Computed values

Formula & Space group & System & Functional & Calculated band gap [eV] & lab value \\
\hline
Sr2PbO4 & I4/mmm & on the lattice of Sr2SnO4 & DD-RSH-CAM & 3.75 & Sr2PbO4 (Pbam): optical gap 1.75 eV (roughly, at room temperature, by diffuse reflectance, on a powder) \\
La2Pt2Pd4B & I4/mmm & +2% biaxial strain in the (001) plane & PBEsol & 0.00 & - \\
hexagonal Ga2AlN2P & #186 & uniaxial strain ε = -4.5% along [1-100] & HSE06 & 0.00 & - \\
hcp Al & #194 & uniaxial strain ε = +0.8% along [0001] & LDA & 0.00 & unstrained Al (phase not stated): band gap 0 eV (a metal, no gap) \\
H-type La2Si2O7 & - & - & DD-RSH-CAM & 8.60 & - \\
tetragonal intermetallic RuCoCuAl & #99 & - & rMS-RPBEl & 0.00 & - \\
orthorhombic Cl & #64 & - & r²SCAN & 3.08 & - \\
trigonal lead bismuth oxide (PbBi2O6) & #162 & using the CaBi2O6 cell parameters & PBEsol & 0.22 & unstrained PbBi2O6 (PbSb2O6 type, P-31m): optical gap 1.92 eV (diffuse reflectance) \\
tetragonal palladium gallium phosphide (Pd5GaP) & #123 & - & HSEsol & 0.00 & - \\
monoclinic Ag2Sb2SeS5 & #8 & at 3 gigapascals & r2SCAN+rVV10 & 0.00 & - \\
tetragonal intermetallic AlW7 & #123 & - & LDA & 0.00 & - \\
rhombohedral cadmium chromium aluminum oxide (Cd2CrAl3O8) & #166 & [11-20]–[0001] shear strain: +2.25% & r²SCAN & 2.52 & - \\
Ni5LiP & P4/mmm & +4.5% uniaxial strain along [110], other dimensions held & r²SCAN & 0.00 & - \\
monoclinic magnesium zinc oxide (MgZn7O8) & #8 & (100)-plane biaxial strain: +0.8% & r²SCAN & 1.51 & - \\
tetragonal Cu2InBTe4 & #82 & - & GW (G0W0 from HSE06) & 1.61 & - \\
orthorhombic intermetallic Mg2Au2Ga & #71 & - & HSE06 & 0.00 & - \\
triclinic PdO2F2 & #2 & +2.4% (100) biaxial strain, out-of-plane dimension fixed & r2SCAN+D3(BJ) & 1.13 & - \\
S & P3221 & +4.5% biaxial strain in the (11-20) plane & GW (G0W0 from r2SCAN) & 3.56 & unstrained S (native sulfur, Fddd): band gap 2.6 eV (approximate) \\
C10F8 & P21/c & - & HSE06+D3 & 4.08 & - \\
tetragonal magnesium cadmium mercury telluride (MgCdHg2Te4) & #121 & - & B3LYP & 1.11 & - \\
hexagonal tantalum molybdenum carbide (TaMoC2) & #187 & [0001]–[11-20] shear strain: +4.5% & HSE06 & 0.00 & - \\
Hf5TaAg2 & P-4m2 & +1.2% uniaxial strain along [001] & HSE06 & 0.00 & - \\
B-Ta2O5 & C2/c & - & MS2 & 3.35 & Ta2O5 (phase not stated): band gap 4.0 eV (approximate) \\
tetragonal rubidium titanium tungsten nitride (Rb2TiWN4) & #82 & (001)-plane biaxial strain: +1% & HSE06 & 2.68 & - \\